Calculated properties

Calculations on Sr₂ScTaO₆ (P4/mmm, no. 123) with r2SCAN (remark: doubtful) yield a mean electron effective mass of 0.46 m_e.

With SevenNet-l3i5 (machine-learned potential), we obtain for NaSb (P6₃/mmc, no. 194) (input structure: wurtzite (B4)) a volume of 42.4 Å³/atom. As measured, NaSb (P21/c) has a volume of 29.80 Å³/atom (diffraction).

Calculations on Bi₂Mn₂O₃Se₂ (I4/mmm, no. 139) (+3% uniaxial deformation along [100]) with PBE (remark: not the ground state) yield a density of states within about 0.2 eV of the Fermi level of 0.318 states/eV per atom, a spin polarisation near the Fermi level of 2.74 %, a largest spin moment on one atom of 3.562 μB, an energy relative to the unstrained cell of 4.330 meV/atom and a uniaxial stress, positive in tension of 2.682 GPa.

Calculations on GaSc3AlN5 (Cm) with PBEsol yield a formation energy of -1.50 eV/atom.

Calculations on Cs₃Rb₂Br₂I₃ (I4/mmm, no. 139) with PBE yield a mean electron effective mass of 0.35 m_e.

Calculations on CaHf₂O₅ (Cmcm, no. 63) with LDA yield a volume of 13.9 Å³/atom.

Calculations on In₂PAs (R3m, no. 160) with PBE0 yield a theoretical smallest direct gap of 1.208 eV.

With PBE, we obtain for HgIn (P6̄m2, no. 187) (remark: without LO-TO splitting) a highest zone-center phonon frequency of 98 cm-1.

Calculations on Gd₂SeP (R3̄m, no. 166) (+1% biaxial strain parallel to (0001)) with PBE yield a net magnetic moment of 0.00 μB/atom.

With SevenNet-0 (machine-learned potential), we obtain for MgY₂Ge₂ (P4/mbm, no. 127) (+1.5% biaxial strain parallel to (100)) a volume of 23.0 Å³/atom.

With SevenNet-0 (machine-learned potential), we obtain for Y₄Bi₂NbSbS₁₄ (C2/m, no. 12) a formation energy of -1.06 eV/atom.

Calculations on Mg₂AsBr (R3m, no. 160) (P = 2 GPa) with PET-OMat-S (machine-learned potential) yield a lowest optical phonon at the zone centre (negative if imaginary) of 40.78 cm⁻¹.